Computed values

crystal  symmetry  case  method  result  observed
WCl6  R-3  at 6 GPa  r2SCAN+D3(BJ)  volume 20.6 Å³/atom  WCl6 (R-3) at ambient pressure: volume = 25.50 Å³/atom (diffraction)
monoclinic FeOI  P2/c, #13  -  optB88-vdW  net magnetic moment 0.00 μB/atom  -
cubic TaRuCoGa  F-43m, #216  -2% (111) biaxial strain  HSE06  computed band gap 0.00 eV  -
orthorhombic TaCoIrAl5  Pmm2, #25  -  MACE-MPA-0 (machine-learned potential)  formation energy -0.41 eV/atom  -